Computed values

When AuLaO3 [R-3c] is calculated with DFT (PBEsol), the cell volume per atom is 14 A^3/atom. Experimentally, AuLaO3 (Pbcm) has a volume of 15.02 Å³/atom (diffraction).
We ran r2SCAN meta-GGA on Mg5S2Se2Te2Zn [P1] and found that its cell volume per atom is 27 A^3/atom.
When Cl5Cs2ISn [I4mm] is calculated with PET-MAD-S 1.6+D3(BJ) (machine-learned potential), the formation energy per atom is -1.8 eV/atom.
When Cs2SnTe4Zn [I-42m] is calculated with r2SCAN meta-GGA, the calculated direct band gap is 1.617 eV.
We ran DD-PBE0 on Ba3SeTe2 [P-3m1] and found that its calculated VBM–CBM gap is 2.6 eV.
We ran HSE06 hybrid DFT on BaIn2Mg2Na [P-3m1] (remark: without LO-TO splitting) and found that its highest phonon wavenumber at q = 0 (without LO–TO splitting) is 212 1/cm.
We ran HSE06+BSE on I4MgRb2 [I4/mmm] and found that its binding energy E_bind of the lowest momentum-direct exciton is 0.827 eV, its lowest bright exciton energy is 3.012 eV and its n_BSE(589 nm) is 2.071.
When zinc-blende NNi is calculated with BEEF-vdW, the calculated VBM–CBM gap is 0.0 eV.